DFT results

DFT (r2SCAN) gives AgCuSnTe3 (P21/m, monoclinic) a cell volume per atom of 26.6 Å³/atom.

DFT (PBEsol) gives NaIn2Cl3 (Immm, orthorhombic) (remark: without LO-TO splitting) a highest phonon wavenumber at q = 0 (without LO–TO splitting) of 176 cm⁻¹.

hybrid DFT (HSE06) gives VPd6In (P4/mmm, tetragonal) (at 5 gigapascals) a cell volume per atom of 14.8 Å³/atom.

AK13 gives Mg4ZnS5 (R3m, rhombohedral) (-0.75% [11-20] uniaxial strain) a conduction-band effective mass of 0.45 m_e.

DFT (r2SCAN) predicts that Sr3MnN3 (P63/m, hexagonal) (-1% biaxial strain parallel to (0001)) has a cell parameter a of 7.592 Å, a c of 5.294 Å, a calculated density of 4.521 g/cc, a mean nearest-neighbor separation of 2.122 Å, a minimum first-shell coordination distance d_min of Sr of 2.632 Å and a d_max from Sr to its first coordination shell of 2.784 Å. Experiment gives unstrained Sr3MnN3 (P63/m) a = 7.642 Å.

DFT (r2SCAN) predicts that Cd2Mg3S3Se2 (Imm2, orthorhombic) (+1.6% biaxial strain parallel to (010)) has a cell parameter a of 4.210 Å, a unit-cell parameter b of 4.098 Å, a c of 29.52 Å, a calculated density of 3.600 g/cc, a mean nearest-neighbor separation of 2.516 Å and a minimum first-shell coordination distance d_min of Cd of 2.568 Å.

rev-vdW-DF2 predicts that YInN2 (C2/m, monoclinic) has a computed bandgap energy of 1.18 eV.

PBE0 gives Mg2SiS4 (P-3m1, trigonal) (+2% [11-20] uniaxial strain, lateral dimensions fixed) a computed bandgap energy of 4.01 eV.

DFT (r2SCAN) predicts that Nb4ZnSnC2 (P-6m2, hexagonal) has a cell volume per atom of 15.2 Å³/atom.

PET-MAD-S 1.6 (machine-learned potential) predicts that CaAgTeF (P4/nmm, tetragonal) (+1% [001] uniaxial strain, lateral dimensions fixed) has an energy relative to the unstrained structure of 0.512 meV per atom and a tension-positive uniaxial stress of 0.754 GPa.

PET-OMAD-S (machine-learned potential) predicts that SrPdSn2 (Pnma, orthorhombic) has a Voigt–Reuss–Hill shear modulus of 19.21 GPa, a Young's modulus (Voigt–Reuss–Hill average) of 52.11 GPa, a Poisson's ratio (Hill) of 0.356, a longitudinal sound velocity v_l (polycrystalline) of 3.409 km/s, a speed of sound (shear waves, polycrystal) of 1.612 km/s and a Debye temperature from elastic wave velocities of 186.6 K.

WC predicts that ScRhPtSn (I-4m2, tetragonal) has a density of states within about 0.2 eV of the Fermi energy of 0.447 states/eV per atom and a Fermi-surface average of v_F of 2.804 10⁵ m/s.

DD-r2SCANH predicts that calcium stannate (R-3, rhombohedral) ([0001]–[1-100] shear strain: +0.75%) has a computed bandgap energy of 6.03 eV. Experiment gives unstrained CaSnO3 (R-3) a band gap of 4.4 eV (powder, optical absorption).

DFT (PBEsol) gives MnCu3Zn4 (P4/mmm, tetragonal) a cell volume per atom of 12.4 Å³/atom.

vdW-DF-cx predicts that HgPbSeTe (R3m, rhombohedral) has a computed bandgap energy of 0.28 eV.

DFT (r2SCAN) predicts that Co5O8 (F-43m, cubic) has a calculated density of 5.584 g/cc, a mean nearest-neighbor separation of 1.859 Å, a cell parameter a of 7.952 Å and an average first-shell bond length around the Co site of 1.886 Å.

DFT-LDA predicts that BaSrMg2Si2 (P4mm, tetragonal) has a density of states within about 0.2 eV of the Fermi energy of 0.100 states/eV per atom.

rVV10 predicts that TiSn3SSe7 (P3m1, trigonal) has a cell volume per atom of 25.6 Å³/atom.

rev-vdW-DF2 predicts that BiTeF (P3m1, trigonal) has a ΔH_f of -1.17 eV per atom.

DFT (r2SCAN) predicts that Cs2PdCdBr6 (I4/mmm, tetragonal) has a median photon energy hν for optical transitions of 3.663 eV.

MACE-MPA-0 (machine-learned potential) predicts that Al4SbAs3 (Amm2, orthorhombic) has a ΔH_f of -0.38 eV per atom.

vdW-DF2 predicts that C16H22Br6F2P2Sn (P-1, triclinic) has a conduction-band effective mass of 1.62 m_e.

r2SCAN+rVV10 predicts that Ti5NbCo6 (Immm, orthorhombic) has a density of states within about 0.4 eV of the Fermi energy of 0.808 states/eV per atom.

vdW-DF2 gives Hf3Te2 (I4/mmm, tetragonal) (+2.25% [100] uniaxial strain, lateral dimensions fixed) a density of states within about 0.2 eV of the Fermi energy of 0.687 states/eV per atom, an energy relative to the unstrained structure of 4.558 meV per atom and a tension-positive uniaxial stress of 2.369 GPa.